Relaxed structures from a DFT study of Au on B's site in BN (P63/mmc)

They can include metastable forms and reference structures, such as a clean host or a free molecule. Learned potentials proposed many of the starting structures, and made any amorphous part.

A periodic cell (AuB47N48, charge +2), relaxed in HSE06 with forces of up to 0.35 eV/Å left:
96
Lattice="3.7508 -6.4965 6.5286 -7.5016 0 6.5286 -5.001 -8.662 0" pbc="T T T"
N -3.586 -8.01 1.325
B -3.745 -9.429 1.485
N 0.003 -1.454 1.504
B -1.249 -0.764 1.491
B -2.44 -7.201 1.624
B 0.006 -2.904 1.598
N -2.49 -5.77 1.721
B -1.23 -5.051 1.681
N -1.243 -3.612 1.67
B -2.484 -2.887 1.723
N -2.505 -1.446 1.654
N -3.74 -3.59 1.828
B -3.71 -5.018 1.883
N -4.999 -5.67 2.019
B -3.769 -12.277 4.827
N 1.243 -5.059 4.793
N -4.998 -11.551 4.88
N -2.501 -11.557 4.852
B -7.494 -10.107 4.906
B -5 -10.102 4.901
B -2.505 -10.093 4.896
N -8.747 -9.386 4.878
N -6.245 -9.383 4.904
N -3.748 -9.383 4.909
N -1.252 -9.388 4.913
B -8.735 -7.948 4.855
B -6.243 -7.939 4.917
B -3.752 -7.935 4.931
B -1.256 -7.937 4.911
N -7.496 -7.219 4.891
N -4.998 -7.217 4.942
N -2.5 -7.218 4.923
N -0.003 -7.222 4.88
B -7.495 -5.778 4.906
B -4.999 -5.775 4.939
B -2.503 -5.774 4.931
B -0.015 -5.781 4.856
N -6.252 -5.052 4.927
N -3.749 -5.051 4.943
N -1.251 -5.053 4.903
B -6.249 -3.611 4.913
B -3.747 -3.61 4.935
B -1.254 -3.61 4.903
N -4.998 -2.889 4.914
N -2.497 -2.886 4.923
B -4.989 -1.454 4.861
Au -1.245 -13.363 7.01
N -2.665 -14.509 7.828
B -3.809 -13.698 8.132
N -9.993 -10.117 8.145
N -6.251 -3.618 8.145
N -6.257 -12.277 8.18
N -3.757 -12.268 8.227
B -7.505 -11.557 8.17
B -5.018 -11.545 8.203
N -7.5 -10.117 8.178
N -5.005 -10.111 8.215
B -8.739 -9.398 8.173
B -6.253 -9.389 8.189
N -8.73 -7.954 8.218
N -6.248 -7.949 8.184
N -3.755 -7.943 8.202
N -1.256 -7.945 8.236
B -7.482 -7.22 8.196
B -5.002 -7.224 8.176
B -2.508 -7.224 8.206
B -0.012 -7.228 8.206
N -7.497 -5.78 8.175
N -5.003 -5.782 8.171
N -2.509 -5.781 8.193
N -0.023 -5.785 8.213
B -6.248 -5.062 8.158
B -3.757 -5.061 8.166
B -1.27 -5.054 8.196
N -3.754 -3.617 8.182
B -5.002 -2.904 8.152
N -2.509 -10.09 8.341
B -3.765 -9.377 8.251
B -1.251 -9.376 8.323
B -2.536 -11.515 8.392
B -7.462 -14.473 11.28
N -8.754 -13.74 11.348
N -6.245 -13.722 11.332
B -8.754 -12.248 11.286
B -3.752 -7.954 11.34
N -5.008 -7.232 11.314
N -2.497 -7.231 11.322
B -5.044 -5.811 11.273
B -6.234 -12.279 11.366
N -7.504 -11.56 11.391
N -5.002 -11.554 11.417
B -7.504 -10.097 11.424
B -5.003 -10.108 11.417
N -6.257 -9.39 11.421
N -3.754 -9.388 11.411
B -6.264 -7.95 11.379

A periodic cell (AuB47N48, charge +1, net moment 3 μB), relaxed in HSE06 with forces of up to 0.15 eV/Å left:
96
Lattice="3.7508 -6.4965 6.5286 -7.5016 0 6.5286 -5.001 -8.662 0" pbc="T T T"
B -3.724 -9.44 1.533
B -3.729 -5.016 1.539
N -3.75 -3.585 1.518
B -2.501 -2.887 1.522
N -2.521 -1.457 1.493
N 0.002 -1.454 1.524
B -1.27 -0.762 1.482
N -3.603 -8.026 1.625
B -2.44 -7.21 1.56
N -2.493 -5.769 1.569
N -5.012 -5.611 1.596
B -1.239 -5.05 1.585
N -1.251 -3.61 1.562
B 0.001 -2.899 1.563
Au -5.033 -7.238 2.84
B -3.747 -12.271 4.893
N -5 -11.547 4.913
N -2.497 -11.55 4.894
B -7.509 -10.111 4.94
B -2.489 -10.112 4.929
N -8.751 -9.382 4.911
N -1.245 -9.383 4.895
B -8.763 -7.941 4.932
B -1.238 -7.942 4.919
N 0.003 -7.217 4.872
B 0.004 -5.773 4.882
N -1.25 -5.051 4.907
N 1.251 -5.05 4.87
B -6.253 -3.597 4.925
B -3.75 -3.601 4.938
B -1.249 -3.608 4.912
N -4.999 -2.886 4.907
N -2.5 -2.887 4.917
B -5.002 -1.441 4.888
B -5 -10.113 4.981
N -6.254 -9.389 5.006
N -3.745 -9.39 4.998
B -3.714 -7.96 5.048
N -7.508 -7.217 5.002
N -4.999 -7.218 5.043
N -2.492 -7.218 4.994
B -7.508 -5.769 4.976
B -2.492 -5.77 4.975
B -5.001 -5.734 5.05
N -6.254 -5.045 4.999
N -3.747 -5.048 5.001
B -6.285 -7.959 5.054
N -2.643 -14.507 8.05
B -3.813 -13.702 8.023
N -6.262 -12.271 8.142
N -3.772 -12.259 8.072
B -5.021 -11.541 8.119
B -2.541 -11.502 8.062
N -9.978 -10.136 8.075
N -5.005 -10.101 8.146
N -2.524 -10.07 8.068
B -8.736 -9.395 8.111
B -3.768 -9.36 8.127
B -1.259 -9.37 8.074
N -8.716 -7.947 8.094
N -1.263 -7.934 8.106
B -7.479 -7.219 8.146
B -2.511 -7.214 8.147
B -0.018 -7.219 8.057
N -0.043 -5.775 8.051
B -1.28 -5.05 8.122
N -6.25 -3.61 8.14
B -4.99 -2.909 8.13
B -7.506 -11.552 8.16
N -7.496 -10.11 8.156
B -6.25 -9.385 8.164
N -6.242 -7.942 8.169
N -3.763 -7.925 8.158
B -5.005 -7.207 8.186
N -7.498 -5.777 8.154
N -5.011 -5.769 8.185
N -2.517 -5.777 8.164
B -3.758 -5.057 8.181
B -6.255 -5.048 8.169
N -3.748 -3.62 8.168
B -7.505 -14.435 11.412
N -8.751 -13.713 11.412
N -6.253 -13.713 11.427
B -8.747 -12.272 11.415
B -6.25 -12.27 11.418
N -7.497 -11.548 11.403
N -4.998 -11.548 11.435
B -7.495 -10.106 11.398
B -4.999 -10.102 11.405
N -6.247 -9.382 11.383
N -3.749 -9.38 11.407
B -6.247 -7.939 11.385
B -3.749 -7.936 11.393
N -4.998 -7.217 11.384
N -2.498 -7.217 11.402
B -4.999 -5.773 11.402

A periodic cell (AuB47N48, charge +1, net moment 1 μB), relaxed in HSE06 with forces of up to 0.23 eV/Å left:
96
Lattice="3.7508 -6.4965 6.5286 -7.5016 0 6.5286 -5.001 -8.662 0" pbc="T T T"
B -1.254 -0.762 1.388
B -2.499 -2.895 1.533
N 0.002 -1.461 1.531
B -3.724 -9.442 1.616
N -3.753 -3.591 1.593
N -1.25 -3.614 1.593
B 0.003 -2.903 1.577
B -2.475 -7.217 1.746
N -2.507 -5.775 1.75
B -1.254 -5.055 1.667
B -3.742 -5.03 1.731
N -5.038 -5.595 1.849
N -3.616 -8.057 1.852
Au -5.312 -7.391 2.815
N 1.253 -5.051 4.849
B -3.744 -12.272 4.878
N -2.495 -11.551 4.893
N -4.996 -11.544 4.899
B -7.509 -10.108 4.918
B -2.485 -10.113 4.931
N -8.748 -9.38 4.897
N -1.243 -9.384 4.902
B -8.763 -7.941 4.921
B -1.236 -7.943 4.911
N 0.004 -7.216 4.86
B 0.005 -5.773 4.863
N -1.248 -5.048 4.891
B -6.252 -3.595 4.926
B -3.748 -3.596 4.928
B -1.247 -3.605 4.895
N -4.999 -2.883 4.905
N -2.497 -2.881 4.901
B -5.004 -1.44 4.883
B -4.987 -10.112 4.964
N -6.246 -9.381 4.969
N -3.739 -9.386 4.989
B -3.705 -7.954 5.022
N -7.498 -7.215 4.98
N -4.982 -7.206 4.988
N -2.488 -7.215 4.975
B -7.504 -5.76 4.975
B -2.491 -5.767 4.954
B -4.992 -5.728 5.029
N -6.249 -5.043 4.997
N -3.744 -5.041 4.984
B -6.272 -7.951 5.053
N -2.585 -14.482 7.816
B -3.792 -13.693 7.926
N 1.244 -7.953 7.953
B -0.003 -7.216 7.988
N -0.018 -5.769 7.965
N -6.254 -12.268 8.11
N -3.766 -12.256 8.073
B -7.499 -11.548 8.137
B -5.015 -11.536 8.109
N -9.975 -10.138 8.089
N -7.495 -10.106 8.148
N -5.004 -10.094 8.14
N -2.518 -10.06 8.089
B -8.739 -9.39 8.14
B -3.766 -9.355 8.117
B -1.254 -9.364 8.099
N -6.247 -7.936 8.147
N -3.754 -7.92 8.131
N -1.248 -7.926 8.079
B -2.499 -7.208 8.115
N -2.502 -5.77 8.125
B -3.749 -5.053 8.149
B -1.262 -5.045 8.071
N -6.248 -3.616 8.144
N -3.741 -3.616 8.14
B -4.989 -2.91 8.119
B -2.541 -11.49 8.152
B -6.251 -9.38 8.154
N -8.733 -7.946 8.169
B -7.493 -7.214 8.172
B -5.002 -7.206 8.159
N -7.505 -5.773 8.183
N -5.003 -5.769 8.155
B -6.254 -5.054 8.167
B -7.505 -14.436 11.393
N -8.749 -13.714 11.372
N -6.25 -13.715 11.421
B -8.746 -12.275 11.403
B -6.25 -12.272 11.424
N -7.496 -11.551 11.412
N -4.996 -11.548 11.442
B -7.495 -10.109 11.408
B -5 -10.102 11.409
N -6.248 -9.383 11.386
N -3.749 -9.381 11.407
B -6.248 -7.94 11.374
B -3.75 -7.937 11.381
N -4.999 -7.218 11.364
N -2.498 -7.217 11.391
B -4.996 -5.774 11.376

A periodic cell (AuB47N48, charge +1, net moment 3 μB), relaxed in DD-RSH-CAM with forces of up to 0.16 eV/Å left:
96
Lattice="3.7508 -6.4965 6.5286 -7.5016 0 6.5286 -5.001 -8.662 0" pbc="T T T"
B -2.418 -7.191 1.534
N -2.49 -5.771 1.541
B -3.739 -5.018 1.505
N -3.749 -3.586 1.516
B -2.502 -2.886 1.517
N -2.519 -1.457 1.493
N 0.002 -1.456 1.502
B -1.275 -0.749 1.454
N -3.624 -8.017 1.624
B -1.237 -5.045 1.572
N -1.249 -3.61 1.553
B 0.001 -2.903 1.555
Au -5.058 -7.244 2.844
B -3.75 -12.273 4.895
N -2.499 -11.551 4.891
N -5.001 -11.548 4.921
B -2.492 -10.114 4.932
N -8.751 -9.383 4.925
N -1.25 -9.383 4.899
B -8.759 -7.942 4.936
B -1.238 -7.942 4.925
N 0.002 -7.216 4.877
B 0.004 -5.773 4.887
N -1.249 -5.052 4.913
N 1.252 -5.051 4.869
B -6.254 -3.6 4.925
B -3.749 -3.602 4.946
B -1.25 -3.609 4.921
N -5 -2.887 4.916
N -2.5 -2.886 4.928
B -5.001 -1.444 4.896
B -7.507 -10.11 4.953
B -5 -10.113 4.989
N -6.253 -9.389 5.016
N -3.746 -9.39 4.998
B -3.717 -7.959 5.049
N -7.504 -7.217 5
N -2.492 -7.218 4.991
B -7.508 -5.769 4.971
B -2.491 -5.77 4.978
N -6.253 -5.048 4.992
N -3.746 -5.049 5.003
B -6.278 -7.958 5.059
N -4.996 -7.218 5.05
B -4.999 -5.739 5.05
N -2.635 -14.504 7.931
B -3.803 -13.704 8.005
N -1.26 -12.11 8.015
B -2.537 -11.508 8.036
B -11.234 -9.472 8.038
N -6.261 -12.269 8.148
N -3.771 -12.26 8.075
B -5.015 -11.542 8.131
N -9.983 -10.135 8.098
N -2.52 -10.072 8.072
B -8.735 -9.395 8.127
B -3.765 -9.366 8.132
B -1.258 -9.37 8.075
N -8.719 -7.942 8.112
N -1.26 -7.934 8.109
B -2.505 -7.214 8.149
B -0.016 -7.217 8.059
N -7.497 -5.773 8.148
N -0.037 -5.774 8.053
B -1.272 -5.049 8.125
N -6.25 -3.614 8.139
B -4.991 -2.916 8.143
B -7.503 -11.553 8.166
N -7.5 -10.107 8.163
N -5.008 -10.099 8.155
B -6.249 -9.382 8.17
N -6.242 -7.938 8.171
N -3.757 -7.929 8.157
B -7.473 -7.212 8.153
B -4.998 -7.212 8.186
N -5.004 -5.773 8.178
N -2.512 -5.775 8.162
B -6.248 -5.054 8.166
B -3.753 -5.057 8.181
N -3.748 -3.618 8.17
B -7.506 -14.437 11.403
N -8.751 -13.713 11.387
N -6.252 -13.716 11.433
B -8.749 -12.273 11.414
B -6.252 -12.271 11.417
N -7.498 -11.548 11.401
N -5 -11.549 11.434
B -7.499 -10.105 11.402
B -5.001 -10.103 11.406
N -6.249 -9.385 11.389
N -3.75 -9.382 11.41
B -6.25 -7.941 11.389
B -3.752 -7.939 11.395
N -5 -7.22 11.384
N -2.498 -7.219 11.412
B -4.999 -5.775 11.402
